Calculated properties

crystal  space group  system  theory  remark  result  expt.
IrAgCu2  Pmm2  -  r2SCAN  -  N(E) within ~0.2 eV of E$_{F}$ 0.733 states/eV per atom; mean Fermi speed 3.604 10⁵ m/s; direction-averaged Drude plasma frequency 5.401 eV; ρ × λ (directional average) 8.763 10⁻¹⁶ Ω m²  -
Ca$_{2}$AsSb$_{2}$  Immm  -  r2SCAN  -  minimum optical phonon frequency ω$_{min}$ at the Γ point (imaginary modes negative) 73.60 1/cm  -
VS$_{2}$  P6$_{3}$mc  -  r2SCAN+D3(BJ)-ATM  not the ground state; doubtful  V/N 17.3 A^3/atom  -
La2Ir2Ni  Immm  +3% biaxial strain in the (001) plane  PBEsol  -  calculated bandgap energy 0.00 eV  -
MnCdTe$_{2}$  P$\bar{4}$m2  -  PBEsol+U  -  V/N 33.3 A^3/atom  -
Mn3V2O8  P-1  on the lattice of Zn3V2O8  r2SCAN+rVV10  -  max. atomic spin moment m$_{s}$ 4.135 μ_B  unstrained Mn3V2O8 (Cmce): ordered moment = 3.9 μB (for Mn, 3.04 K, neutron powder diffraction)
Sr$_{3}$Al$_{2}$As$_{4}$  C2/m  -  PET-OMAD-S (machine-learned potential)  -  minimum optical phonon frequency ω$_{min}$ at the Γ point (imaginary modes negative) 57.52 1/cm  -
PbSnS$_{2}$  Cm  -  BEEF-vdW  -  V/N 28.3 A^3/atom  -
Ti2VC  P63/mmc  -  PET-OMat-S (machine-learned potential)  -  minimum optical phonon frequency ω$_{min}$ at the Γ point (imaginary modes negative) 57.17 1/cm  -
TiTaNbRu$_{3}$  P3m1  -  SOGGA  -  N(E) within ~0.2 eV of E$_{F}$ 1.192 states/eV per atom  -
ordered In$_{0.75}$Al$_{0.25}$P$_{0.25}$As$_{0.75}$  R3m  -  r2SCAN  -  E$_{form}$ -0.43 eV/atom  -
ordered MgHf$_{0.5}$Ti$_{0.5}$O$_{3}$  R3  -0.75% uniaxial strain parallel to [0001]  HSE06+BSE  -  binding energy of the lowest zero-momentum exciton 1.175 eV; first bright exciton energy E$_{X}$ 4.442 eV; refractive index at 589 nm including excitonic effects 2.185  -